Calculations on HfPt8 (space group I4/mmm) with PBEsol yield an average volume per atom of 15.4 A^3/atom.

With GAM, we obtain for CdHgZn2Se4 (space group Pm) an average volume per atom of 28.5 A^3/atom.

Calculations on Al8AuCu3Ca (space group C2/m, no. 12) with r2SCAN yield an average volume per atom of 15.7 A^3/atom.

Calculations on Ca3SnPb2Hg3O6Cl6 (space group Cm) with r2SCAN yield an average volume per atom of 20.7 A^3/atom.

With MACE-MPA-0 (machine-learned potential), we obtain for PtFeTi2Sb2 (space group I-42d, no. 122) an average volume per atom of 18.1 A^3/atom.

Calculations on ordered Hg0.5Zn0.5S0.25Te0.75 (space group P1, no. 1) with PET-OMat-S+D3(BJ) (machine-learned potential) yield an average volume per atom of 29.2 A^3/atom.

Calculations on CoPt2 (space group I41/amd) with MACE-MPA-0 (machine-learned potential) yield an average volume per atom of 14.3 A^3/atom.

With MACE-MPA-0 (machine-learned potential), we obtain for IrBaO3 (space group P63mc, no. 186) an average volume per atom of 15.2 A^3/atom. Experiment gives IrBaO3 (Pm-3m) a volume of 13.79 Å³/atom (diffraction).

With rVV10, we obtain for HfTeHI (space group R3m, no. 160) an average volume per atom of 23.3 A^3/atom.

With PBEsol, we obtain for Ca2LaY (space group P4mm) an average volume per atom of 36.3 A^3/atom.

With PET-OMat-S (machine-learned potential), we obtain for WTa5 (space group P4/mmm, no. 123) an average volume per atom of 17.9 A^3/atom.

Calculations on CoNi2Cu2 (space group C2) with EAM (force field) yield an average volume per atom of 11.3 A^3/atom.

Calculations on Al6GaAg2 (space group C2/m, no. 12) with r2SCAN yield an average volume per atom of 16.5 A^3/atom.

Calculations on IrNb2HfO8 (space group Cmmm, no. 65) with MACE-MPA-0 (machine-learned potential) yield an average volume per atom of 12.1 A^3/atom.

Calculations on Ga5In3NAs7 (space group P1, no. 1) with PET-OMat-S (machine-learned potential) yield an average volume per atom of 22.2 A^3/atom.

With PBEsol, we obtain for CuScBaSe3 (space group P21/m, no. 11) an average volume per atom of 24.1 A^3/atom.

With PBEsol, we obtain for Al2Ag2Ca (space group P4/nmm, no. 129) an average volume per atom of 20.2 A^3/atom.

Calculations on TaPt2 (space group Pnma) with SevenNet-0 (machine-learned potential) yield an average volume per atom of 16.3 A^3/atom. As measured, TaPt2 (Cmcm) has a volume of 15.90 Å³/atom (diffraction).

With PBEsol, we obtain for Y2Co2Ga (space group Cmmm) an average volume per atom of 18.3 A^3/atom.

Calculations on RhAgCo6Ir4 (space group Fmm2, no. 42) with PBEsol yield an average volume per atom of 12.5 A^3/atom.

With PET-MAD-S 1.6 (machine-learned potential), we obtain for Al2PdCaSi (space group Fmm2, no. 42) an average volume per atom of 18.6 A^3/atom.

With SevenNet-0 (machine-learned potential), we obtain for Ni2Pd4Fe3 (space group C2/m, no. 12) an average volume per atom of 13.3 A^3/atom.

With r²SCAN+D3(BJ), we obtain for ScGeTaO6 (space group P42nm, no. 102) an average volume per atom of 10.9 A^3/atom.

Calculations on BiAu (space group Fm-3m, no. 225) with r²SCAN+SOC yield an average volume per atom of 25.5 A^3/atom.

With r2SCAN, we obtain for Mo4W5Ta (space group P4/mmm, no. 123) an average volume per atom of 16.0 A^3/atom.

With rev-vdW-DF2, we obtain for SnZrTe10 (space group Amm2, no. 38) an average volume per atom of 34.3 A^3/atom.

Calculations on Cs2Hg2Br2ICl3 (space group Pm) with HSE06 (remark: doubtful: it relaxed to a cell whose proportions differ from the given one's by over 8%) yield an average volume per atom of 45.0 A^3/atom.

Calculations on PdHf2Si2 (space group C2/m, no. 12) with PET-OMat-S (machine-learned potential) yield an average volume per atom of 16.7 A^3/atom.

With PBEsol, we obtain for Zr3NbPd2 (space group P4/mmm) an average volume per atom of 18.5 A^3/atom.

Calculations on IrKTe2 (space group C2/m, no. 12) with MACE-MPA-0 (machine-learned potential) yield an average volume per atom of 28.6 A^3/atom.

With r2SCAN, we obtain for Sn2In3Ca3 (space group Cmcm, no. 63) an average volume per atom of 28.6 A^3/atom.

Calculations on RuFe5Ti3SiGe2 (space group Cm, no. 8) with PBEsol yield an average volume per atom of 11.8 A^3/atom.